DFT results

1. scheelite-type ScVO4 [I41/a], +0.75% biaxial strain in the (001) plane: DFT-PBEsol lowest optical phonon at the zone centre (negative if imaginary) 175.1 cm⁻¹, mean electronic relative permittivity 6.143, long-wavelength refractive index (mean over directions) 2.478, birefringence (extraordinary less ordinary index) -0.172
2. FePd₅ [No. 189]: DFT-PBEsol elastic constant C33 323.6 GPa, elastic constant C44 51.39 GPa, largest spin moment on one atom 3.342 μB, Poisson's ratio (Hill average) 0.355, longitudinal speed of sound in a polycrystal 5.002 km/s, transverse speed of sound in a polycrystal 2.369 km/s
3. MoW₂Rh₅ [No. 38]: MACE-MPA-0 (machine-learned potential) shear modulus (Hill average) 142.1 GPa, Young's modulus (Hill average) 369.1 GPa, highest zone-centre vibration of the computed cell 227.9 cm⁻¹, energy of mixing from Mo3Rh5 and W3Rh5 in the Amm2 structure -10.94 meV/atom, Poisson's ratio (Hill average) 0.299, longitudinal speed of sound in a polycrystal 5.972 km/s
4. ω-Zr [P6/mmm]: revTPSS volume 22.6 Å³/atom; vs lab value: Zr (Im-3m): volume 23.72 Å³/atom (diffraction)
5. Li₂Cd₂PBi [No. 160]: SevenNet-l3i5 (machine-learned potential) volume 23.2 Å³/atom
6. Ni₂GeSi [No. 26]: DFT (LDA) volume 12.2 Å³/atom
7. 211 MAX phase V₂AlC, +4.5% strain applied along the [11̄00] axis: optB88-vdW volume 12.3 Å³/atom
8. Cd₂YSnN [No. 123]: DFT-r2SCAN density of states within about 0.2 eV of the Fermi level 0.213 states/eV per atom, shear modulus (Hill average) 41.34 GPa, Young's modulus (Hill average) 106.8 GPa, elastic constant C11 117.0 GPa, elastic constant C12 71.84 GPa, elastic constant C13 52.56 GPa
9. YbNi₄Cd [No. 216], -1% (111) biaxial strain: DFT-r2SCAN lattice constant a 6.901 Å, density 10.52 g/cm³, mean distance to the nearest neighbour 2.562 Å, shortest distance from Yb to its first shell of neighbours 2.848 Å, longest distance from Yb to its first shell of neighbours 3.008 Å, strain normal to the (111) plane 0.752 %; vs lab value: unstrained YbNi4Cd (F-43m): a = 6.983 Å
10. GaAl₃As₃Sb [No. 38]: LAK mean electron effective mass 0.10 m_e
11. Ga3B4P7 [R3m]: DFT-PBEsol elastic constant C44 71.26 GPa, Poisson's ratio (Hill average) 0.220, Vickers hardness (empirical estimate) 12.06 GPa, longitudinal speed of sound in a polycrystal 7.737 km/s, transverse speed of sound in a polycrystal 4.635 km/s, elastic Debye temperature 619.5 K
12. Sc₂SbTe [No. 123]: LDA+SOC (remark: doubtful: it includes the strain energy of another functional's geometry) energy relative to the R-3m structure 0.02 meV/atom
13. SrTeF₆ [No. 225]: HSE06+BSE binding energy of the lowest direct exciton 1.847 eV, energy of the lowest bright exciton 3.846 eV, refractive index at 589 nm with excitons 1.588
14. FrKI₂ [No. 166], +1.5% (0001) biaxial strain: DFT-PBEsol lowest optical phonon at the zone centre (negative if imaginary) 45.63 cm⁻¹, mean electronic relative permittivity 2.975, long-wavelength refractive index (mean over directions) 1.725, birefringence (extraordinary less ordinary index) 0.011
15. WAs₂ [No. 12], +2% strain applied along the [010] axis: DFT-HSE06 (remark: without LO-TO splitting) highest zone-center phonon frequency 314 cm-1
16. Zr₄Mo₄Al₃Ga [No. 38]: r²SCAN+SOC volume 18.1 Å³/atom